Ni4AgCu [Amm2, No. 38] / PBEsol / lowest zone-center optical phonon frequency (negative if imaginary) 116.6 cm⁻¹
Sn2C11Si [R3m] / PET-MAD-S 1.6 (machine-learned potential) / lowest zone-center optical phonon frequency (negative if imaginary) 45.15 cm⁻¹
NaH6PO6 [P212121, No. 19] / PBEsol / lowest zone-center optical phonon frequency (negative if imaginary) 61.76 cm⁻¹ / orientationally averaged electronic relative permittivity εr,∞ 2.270 / orientationally averaged refractive index in the long-wavelength limit 1.507; vs observed: refractive index = 1.4629 (orthorhombic, single listed value)
C10H16N2O3S4 [C2/c, No. 15] / rVV10 / lowest zone-center optical phonon frequency (negative if imaginary) 33.18 cm⁻¹
2H-carborundum, starting from the wurtzite structure / r2SCAN / lowest zone-center optical phonon frequency (negative if imaginary) 270.7 cm⁻¹ / orientationally averaged electronic relative permittivity εr,∞ 6.586 / orientationally averaged refractive index in the long-wavelength limit 2.566 / refractive index difference ne − no 0.066; vs observed: electronic permittivity = 6.51 (2H, in the basal plane), refractive index = 2.6686 (2H, at 500 nm); SiC (6-layer polytype, P63mc): size of the birefringence = 0.043 (at 589 nm, Thibault's sodium-light value)
FePt3Pd12 [P4/mmm, No. 123] / EAM (force field) / lowest zone-center optical phonon frequency (negative if imaginary) 50.09 cm⁻¹
HfMn3Ga8 [P3m1, No. 156] / MACE-MPA-0 (machine-learned potential) / lowest zone-center optical phonon frequency (negative if imaginary) -62.09 cm⁻¹
C8H5IN2O6 [P-1, No. 2] / rVV10 / lowest zone-center optical phonon frequency (negative if imaginary) 19.13 cm⁻¹